Computed values

When trigonal YGaO<sub>3</sub> in P3m1 is calculated with PBE, the mass per unit volume is 5.170 g cm⁻³, the mean distance to the closest neighbouring atom is 2.004 Å, the lattice constant a is 3.403 Å, the c-axis length is 6.618 Å and the ⟨d⟩ from the Ga site to its 7 NNs is 2.497 Å.
When CrS2 in Pnnm is calculated with PBEsol, the mass per unit volume is 4.706 g cm⁻³, the mean distance to the closest neighbouring atom is 2.232 Å, the lattice constant a is 4.871 Å, the lattice parameter b is 5.623 Å, the c-axis length is 2.992 Å and the ⟨d⟩ from the Cr site to its 6 NNs is 2.252 Å.
We ran PBE on monoclinic In<sub>2</sub>Ga<sub>2</sub>AsPSb<sub>2</sub> in Pm and found that its mass per unit volume is 5.135 g cm⁻³, its mean distance to the closest neighbouring atom is 2.570 Å, its lattice constant a is 7.534 Å, its lattice parameter b is 4.344 Å, its c-axis length is 7.546 Å and its β (conventional cell) is 109.8 deg.
We ran PBEsol on orthorhombic TiSnO<sub>4</sub> in Cmmm and found that its mass per unit volume is 5.651 g cm⁻³, its mean distance to the closest neighbouring atom is 1.980 Å, its lattice constant a is 6.633 Å, its lattice parameter b is 6.653 Å, its c-axis length is 3.071 Å and its ⟨d⟩ from the Ti site to its 6 NNs is 1.969 Å.
We ran PBE on trigonal ScAl<sub>4</sub>BN<sub>6</sub> in P3m1 and found that its mass per unit volume is 3.255 g cm⁻³, its mean distance to the closest neighbouring atom is 1.838 Å, its lattice constant a is 3.109 Å, its c-axis length is 15.10 Å and its ⟨d⟩ from the Sc site to its 4 NNs is 2.038 Å.
When NiS (millerite, R3m) is measured, the density is 5.374 g/cm³ (at STP). We ran PBE on tetragonal nickel sulphide in P4<sub>2</sub>/mmc and found that its mass per unit volume is 4.708 g cm⁻³, its mean distance to the closest neighbouring atom is 2.203 Å, its lattice constant a is 3.333 Å, its c-axis length is 5.764 Å and its ⟨d⟩ from the Ni site to its 4 NNs is 2.203 Å.
When orthorhombic Mo<sub>2</sub>S<sub>3</sub>Te in Ima2 is calculated with PBE, the mass per unit volume is 5.685 g cm⁻³, the mean distance to the closest neighbouring atom is 2.423 Å, the lattice constant a is 6.553 Å, the lattice parameter b is 10.18 Å, the c-axis length is 7.279 Å and the ⟨d⟩ from the Mo site to its 6 NNs is 2.536 Å.
We ran rev-vdW-DF2 on orthorhombic ReMo<sub>3</sub>Te<sub>8</sub> in Imm2 and found that its mass per unit volume is 8.159 g cm⁻³, its mean distance to the closest neighbouring atom is 2.715 Å, its lattice constant a is 3.483 Å, its lattice parameter b is 28.40 Å, its c-axis length is 6.150 Å and its ⟨d⟩ from the Re site to its 6 NNs is 2.719 Å.
We ran PBE on MoGeSi in I4mm and found that its mass per unit volume is 7.522 g cm⁻³, its mean distance to the closest neighbouring atom is 2.638 Å, its lattice constant a is 3.277 Å, its c-axis length is 8.085 Å and its ⟨d⟩ from the Mo site to its 10 NNs is 2.678 Å.
We ran PBEsol on orthorhombic Hf<sub>4</sub>O<sub>7</sub>Te in Pmm2 and found that its mass per unit volume is 9.489 g cm⁻³, its mean distance to the closest neighbouring atom is 2.093 Å, its lattice constant a is 3.469 Å, its lattice parameter b is 3.753 Å, its c-axis length is 12.82 Å and its average first-shell bond length around the Hf site is 2.139 Å.
We ran PBE on rhombohedral Cs<sub>2</sub>TlGaI<sub>3</sub>F<sub>3</sub> in R3m and found that its mass per unit volume is 4.456 g cm⁻³, its mean distance to the closest neighbouring atom is 2.790 Å, its lattice constant a is 8.208 Å, its c-axis length is 18.73 Å and its average first-shell bond length around the I site is 3.038 Å.
We ran PBE on orthorhombic CaYAl<sub>8</sub> in Cmmm and found that its mass per unit volume is 2.787 g cm⁻³, its mean distance to the closest neighbouring atom is 2.719 Å, its lattice constant a is 6.007 Å, its lattice parameter b is 11.44 Å, its c-axis length is 5.979 Å and its ⟨d⟩ from the Y site to its 16 NNs is 3.405 Å.
When cubic ScGe<sub>2</sub>TaS<sub>6</sub> in Fm-3m is calculated with PBEsol, the mass per unit volume is 4.253 g cm⁻³, the mean distance to the closest neighbouring atom is 2.577 Å, the lattice constant a is 9.583 Å and the ⟨d⟩ from the Ge site to its 12 NNs is 3.388 Å.
We ran PBE on cubic MgZn<sub>3</sub>O<sub>4</sub> in P-43m (uniaxial [001] strain of -3%) and found that its mass per unit volume is 4.813 g cm⁻³, its mean distance to the closest neighbouring atom is 1.989 Å, its shortest center-to-vertex distance in the Zn coordination polyhedron is 2.004 Å, its maximum distance from Zn to its first-shell neighbors is 2.004 Å and its average transverse strain is 1.276 %.
When trigonal Zn<sub>3</sub>S<sub>2</sub>Te in P3m1 is calculated with PBE, the mass per unit volume is 4.642 g cm⁻³, the mean distance to the closest neighbouring atom is 2.401 Å, the lattice constant a is 4.027 Å, the c-axis length is 9.878 Å and the ⟨d⟩ from the Zn site to its 4 NNs is 2.472 Å.
Experimentally, BaAgAs (P63/mmc) has a = 4.607, c = 8.915 Å (powder XRD). When hexagonal BaAgAs in P6<sub>3</sub>/mmc is calculated with PBE, the mass per unit volume is 6.254 g cm⁻³, the mean distance to the closest neighbouring atom is 2.963 Å, the lattice constant a is 4.654 Å, the c-axis length is 9.062 Å and the ⟨d⟩ from the Ba site to its 12 NNs is 3.515 Å.